Calculated properties

1. ZrS3 (P21/m): r2SCAN+rVV10 average volume per atom 21 Å³/atom
2. D019 Sc<sub>3</sub>In: MS2 average volume per atom 23 Å³/atom; vs observed: volume = 23.13 Å³/atom (diffraction)
3. spinel HgCr<sub>2</sub>Se<sub>4</sub>: rev-vdW-DF2 average volume per atom 23 Å³/atom
4. hcp Re (#194): r2SCAN+D3 average volume per atom 15 Å³/atom; vs observed: volume = 14.71 Å³/atom (diffraction)